| formula | space group | case | experiment | theory | result |
|---|---|---|---|---|---|
| rock salt niobium mononitride | - | - | volume = 10.57 Å³/atom (diffraction) | AM05 | volume 10.7 Å³ per atom |
| YSe | Fm-3m | on the lattice of YS | - | r2SCAN | density of states within about 0.2 eV of the Fermi level 0.421 states/eV per atom; mean Fermi velocity 9.764 10⁵ m/s |
| rock salt silver(I) chloride | Fm-3m | biaxial ε_∥ = -1.5%, (110) plane | unstrained AgCl (Fm-3m): band gap = 3.0 eV | PBE0@PBE | theoretical band gap 3.02 eV |
| AlScTa₂O₈ | P2 | - | - | PBEsol | volume 10.8 Å³ per atom |